First-principles data

| formula | space group | case | theory | result | observed |
|---|---|---|---|---|---|
| AlPdSi | F-43m, no. 216 | - | PBEsol | volume 16.1 Å³/atom | - |
| Cs3Zr4Se8 | Pm | - | r²SCAN+rVV10 | density 5.27 g/cm³; energy above competing phases 18 meV/atom; cohesive energy 4.81 eV/atom; states at Fermi level 0.37 per eV per atom | - |
| IrLi2Si | F-43m, no. 216 | - | PBEsol | volume 12.0 Å³/atom | - |
| InTa3 | Pm-3n, no. 223 | - | r2SCAN | calculated band gap 0.00 eV | - |
| Sn3Sb2Te3 | P4/mmm, no. 123 | wavelength: 633, thickness: 10 | PBE, from the optical spectrum | plasma energy of the free electrons 1.71 eV | - |
| CaMgPb | P4/nmm | temperature: 300, doping: 20 | scattering in proportion to the density of states in PBE with spin-orbit coupling | Seebeck coefficient with 10²⁰ electrons per cm³ at 300 K, with scattering in proportion to the density of states 7 μV/K; Seebeck coefficient with 10²⁰ holes per cm³ at 300 K, with scattering in proportion to the density of states 9 μV/K | - |
| Cu2BaGeS4 | I-42m, no. 121 | - | r2SCAN | volume 21.4 Å³/atom | Cu2BaGeS4 (P31): volume 21.65 Å³/atom (diffraction) |
| AcTeBr | P21/c, no. 14 | - | r2SCAN | calculated Kane energy of the transition across the least direct gap 0.14 eV | - |